First-principles data

[r2SCAN] CuReO4 (space group P63): energy of formation = -1.40 eV per atom
[r2SCAN] TiRuGe (space group P-62m): density = 8.22 g/cm³, energy above competing phases = 56 meV/atom, cohesive energy = 5.63 eV/atom, states at Fermi level = 0.60 per eV per atom
[r2SCAN] YAgSb2 (space group P4/nmm): shear modulus = 32 GPa, Young's modulus = 84 GPa
[r2SCAN] Th4Ni3Ir (space group Pmc21): energy of formation = -0.56 eV per atom
[HSE06 with spin-orbit coupling] TlLuS2 (space group R-3m): excess of the least direct gap over the band gap by HSE06 with spin-orbit coupling = 1.55 eV, narrowing of HSE06's band gap by spin-orbit coupling = 0.15 eV
[r2SCAN] TaCo2B4 (space group P42/nmc): shear modulus = 199 GPa, Young's modulus = 493 GPa
[r2SCANh] CdS2O7 (space group P1): theoretical least direct gap = 6.27 eV, density = 3.40 g/cm³, energy above competing phases = 23 meV/atom
[r2SCAN] Mn2CuAlSi3 (space group I4mm): energy of formation = -0.20 eV per atom
[r2SCAN+rVV10] SnI4 (space group P-43m) (remark: the crystal is unstable): energy to give off solid I = 0.15 eV per I atom
[r2SCAN] Th2NbVS6 (space group P21/c): shear modulus = 42.3 GPa, Young's modulus = 110 GPa
[r2SCAN] RbLiMg2F6 (space group P-31m): energy of formation = -3.52 eV per atom
[r2SCAN] MgZrSe2 (space group P63/mmc): shear modulus = 55 GPa, Young's modulus = 138 GPa
[r2SCAN] W5BP2 (space group I4/mcm): density = 15.53 g/cm³, energy above competing phases = 216 meV/atom, cohesive energy = 6.70 eV/atom, states at Fermi level = 0.66 per eV per atom
[HSE06] ZrNCl (space group R-3m): theoretical least direct gap = 3.16 eV [experimental value: smallest direct gap 3.4 eV (at an unstated temperature, by optical absorption)]
[HSE06] FeSeS (space group P21/c): theoretical band gap = 1.87 eV
[HSE06] CsK2Lu3O6 (space group P-3m1): theoretical band gap = 4.08 eV
[HSE06] Na6ZrO5 (space group I4mm): theoretical band gap = 4.08 eV
[HSEsol] KSnBr3 (space group Pnma): theoretical band gap = 3.34 eV
[r2SCAN+rVV10] Y3SbTe3 (space group R3m): net moment = 0.00 μB per atom
[HSE06] BaTeF6 (space group R-3m): theoretical band gap = 5.12 eV
[r2SCAN] RbScSiO4 (space group I-4): theoretical least direct gap = 4.81 eV
[PBE] BaGd2CuO5 (space group P4/mbm): density = 7.77 g/cm³, energy above competing phases = 38 meV/atom, cohesive energy = 5.78 eV/atom
[DD-r2SCANH with spin-orbit coupling] perovskite YGaO3: excess of the least direct gap over the band gap by DD-r2SCANH = 0.00 eV
[r2SCAN] TaCo3 (space group R-3m): energy of formation = -0.08 eV per atom